Computed values

We ran LDA on zirconium tantalum carbide (Zr$_3$TaC$_4$) (Pm$\bar{3}$m) (remark: doubtful: it includes the strain energy of another functional's geometry) and found that its energy of formation is -0.87 eV per atom.
When zirconium hafnium titanium oxide (ZrHf$_2$TiO$_8$) (C222) is calculated with PBE, the energy of formation is -3.40 eV per atom.
We ran LDA on Ta3N5 (Cmcm) (remark: doubtful: it includes the strain energy of another functional's geometry) and found that its energy of formation is -1.65 eV per atom. When Ta3N5 (Cmcm) is measured, the formation enthalpy is -1.101 eV/atom (powder, high-temperature oxide melt drop solution calorimetry).
When In$_6$AsSb$_5$ (Cm) is calculated with PET-OMat-S (machine-learned potential), the energy of formation is -0.13 eV per atom.
When cadmium tin phosphide (R3m) is calculated with PET-OMAD-S (machine-learned potential), the energy of formation is -0.02 eV per atom. When CdSnP2 (I-42d) is measured, the formation enthalpy is -89.8 kJ/mol.
We ran optB86b-vdW on Ni$_4$SiGe$_3$ (P2$_1$/m) (remark: doubtful: it includes the strain energy of another functional's geometry) and found that its energy of formation is -0.36 eV per atom.
We ran PBEsol on a sheet of Zr2Sn2SeS7 and found that its energy of formation is -0.91 eV per atom.
When Si$_2$GeSn (Cm) is calculated with PBEsol, the energy of formation is 0.09 eV per atom.
When Pb$_2$STe (R$\bar{3}$m) is calculated with SevenNet-l3i5 (machine-learned potential), the energy of formation is -0.47 eV per atom.
When aluminum zirconium carbide (Al$_4$Zr$_2$C$_5$) (R$\bar{3}$m) is calculated with PET-MAD-S 1.6 (machine-learned potential), the energy of formation is -0.55 eV per atom.
When a freestanding sheet of magnesium titanate is calculated with PBE (remark: doubtful: it includes the strain energy of another functional's geometry), the energy of formation is -2.65 eV per atom.
We ran PET-OMat-S (machine-learned potential) on magnesium cobalt germanide (MgCo$_6$Ge$_6$) (P6/mmm) and found that its energy of formation is -0.22 eV per atom.
When HfZr2N3 (I4/mmm) is calculated with rev-vdW-DF2 (remark: doubtful: it includes the strain energy of another functional's geometry), the energy of formation is -2.03 eV per atom.
When a freestanding sheet of vanadium(III) oxychloride (Pmmn) (1-layer slab) is calculated with r2SCAN (remark: doubtful: it includes the strain energy of another functional's geometry), the energy of formation is -2.21 eV per atom.
We ran SevenNet-l3i5 (machine-learned potential) on cesium copper oxide (Cs$_3$CuO) (P6$_3$/mmc) and found that its energy of formation is -0.35 eV per atom.
We ran PBEsol on aluminum indium oxide (Al$_3$In$_5$O$_{12}$) (P1) (remark: doubtful: it includes the strain energy of another functional's geometry) and found that its energy of formation is -2.24 eV per atom.
When Sn$_4$GeCSi$_{10}$ (Cm) is calculated with PBEsol, the energy of formation is 0.26 eV per atom.
We ran PBE+D3 on Zn4TeSe2S (P-42m) (remark: doubtful: it includes the strain energy of another functional's geometry) and found that its energy of formation is -0.65 eV per atom.
When a freestanding sheet of Sn$_2$Ge$_2$Te$_3$Se is calculated with PET-MAD-S 1.6 (machine-learned potential), the energy of formation is -0.10 eV per atom.
When a freestanding sheet of orthorhombic tin selenide (Pnma) (1-layer slab) is calculated with LDA (remark: doubtful: it includes the strain energy of another functional's geometry), the energy of formation is -0.28 eV per atom.
When PdNiGeSi (Pmn21) is calculated with PET-OMat-S (machine-learned potential), the energy of formation is -0.39 eV per atom.
We ran r2SCAN+rVV10 on Ge$_2$SSe (P2$_1$/m) (remark: doubtful: it includes the strain energy of another functional's geometry) and found that its energy of formation is -0.26 eV per atom.
We ran PBEsol on strontium zirconium ruthenium oxide (Sr$_2$ZrRuO$_6$) (I4/m) and found that its energy of formation is -2.67 eV per atom.
We ran PBEsol on TiNbW2Al12 (I4/mmm, tetragonal) and found that its energy of formation is -0.28 eV per atom.
When Sc$_2$Li$_2$Te$_3$Se (R3m) is calculated with revPBE, the energy of formation is -1.07 eV per atom.
We ran r2SCAN on lithium metathioborate (I$\bar{4}$2d) (remark: doubtful: it includes the strain energy of another functional's geometry) and found that its energy of formation is -0.94 eV per atom.
When GaIn$_4$As$_2$Sb$_3$ (R3m) is calculated with LAK (remark: doubtful: it includes the strain energy of another functional's geometry), the energy of formation is -0.31 eV per atom.
We ran SevenNet-l3i5 (machine-learned potential) on magnesium cadmium oxide (Mg$_3$CdO$_4$) (Pm$\bar{3}$m) and found that its energy of formation is -2.15 eV per atom.
When HgTe (F-43m) is calculated with PBEsol, the energy of formation is -0.17 eV per atom. As measured, HgTe (F-43m) has a formation enthalpy of -33.89 kJ/mol.
We ran r2SCAN on tin silicide (SnSi$_5$) (P2$_1$/m) and found that its energy of formation is 0.08 eV per atom.
When a sheet of 2H-WS2 (P63/mmc) (1 layer) is calculated with rev-vdW-DF2, the energy of formation is -0.90 eV per atom.
We ran SevenNet-0 (machine-learned potential) on cadmium zinc tin oxide (CdZnSn$_2$O$_6$) (R3) and found that its energy of formation is -1.50 eV per atom.